First-principles data

compound	space group	system	theory	remark	result	experiment
Nb2WCN2	P3m1	uniaxial [0001] strain of -1.6%	SevenNet-0 (machine-learned potential)	-	V/N 11.0 Å^3/atom	-
HfSiO4	Cmmm	-	DFT (PBEsol)	-	V/N 10.2 Å^3/atom	HfSiO4 (I41/amd): volume 10.73 Å³/atom (diffraction)
GeBi3SbS7	P3m1	biaxial ε∥ = -1%, (0001) plane	WC	-	conduction-band effective mass 0.22 m0	-
PtTe	P4_2/mmc	-	MACE-MPA-0 (machine-learned potential)	-	V/N 27.2 Å^3/atom	PtTe (P63/mmc): volume 19.93 Å³/atom (diffraction)
InVC2	P6_3mc	-	PET-OMAD-S (machine-learned potential)	-	ΔHf 0.66 eV atom⁻¹	-
RbAgSe	I4/mmm	-	PW91	-	conduction-band effective mass 0.42 m0	-
Sc4Te3	R-3m	-	PET-OMat-S (machine-learned potential)	-	bulk modulus 58 GPa	-
γ-Ni	-	-	DFT (PBEsol)	-	magnetic moment per atom 0.58 μB per atom	saturation moment per atom 0.6 μB (bulk)
SrBiSbO6	P312	under 20 GPa	DFT (PBE)	without LO-TO splitting	maximum zone-center phonon frequency (no LO-TO splitting) 691 1/cm	-
CdCuO2	R3m	+1% uniaxial strain along [0001], other dimensions held	WC	-	magnetic moment per atom 0.00 μB per atom	-
Zn2InAl3O8	R-3m	-	DFT (PBE)	-	conduction-band effective mass 0.31 m0	-
cubic Laves phase ZrNi2	-	-	PBE+rVV10L	-	calculated bandgap 0.00 eV	-
SbB2N3	C2/m	-	PET-OMat-S (machine-learned potential)	doubtful: it relaxed to a cell whose proportions differ from the given one's by over 8%	ΔHf -0.41 eV atom⁻¹	-
ordered GaTa0.5Nb0.5N2	P-6m2	-	PET-OMat-S (machine-learned potential)	-	G_Hill 168.8 GPa; Young's modulus (Voigt–Reuss–Hill average) 417.1 GPa; C11 518.5 GPa; C12 159.0 GPa; C13 111.7 GPa; C33 566.0 GPa	-
TaNbN2	P-6m2	-	DFT-LDA	-	DOS within ~0.4 eV of EF 0.099 states/eV per atom	-
Hf2TaTiO8	P-4m2	-	DFT (r2SCAN)	-	max. atomic spin moment ms 0.593 μ_B	-
Nd2NiO4	I4/mmm	-	DFT (r2SCAN)	not the ground state	magnetic moment per atom 1.14 μB per atom	-
CuCrS2	R-3m	uniaxial [0001] strain of -3%	TPSS	-	magnetic moment per atom 0.00 μB per atom	-
4H-SiC	-	biaxial ε∥ = -0.5%, (10-10) plane	PBE0@PBE	-	calculated smallest direct gap 5.035 eV	unstrained SiC (cubic, F-43m): smallest direct gap 6.0 eV (300 K)
LiAgFeTe2	C2/m	-	DFT (PBEsol)	not the ground state	ΔHf 0.11 eV atom⁻¹	-
MnGa2SiO6	P-6m2	at 9 GPa	DFT (PBEsol)	-	DOS within ~0.2 eV of EF 0.213 states/eV per atom; DOS spin polarization near EF -2.06 %; max. atomic spin moment ms 3.699 μ_B	-
ordered MgS0.5Se0.25Te0.25	P3m1	-	hybrid DFT (HSE06)	-	calculated smallest direct gap 2.219 eV	-
ordered Sn1.5Si0.5C	Cm	-	DFT (PBEsol)	-	DOS within ~0.2 eV of EF 0.341 states/eV per atom	-
Rh5Ni3	Cmm2	-	PET-OMat-S (machine-learned potential)	-	V/N 13.0 Å^3/atom	-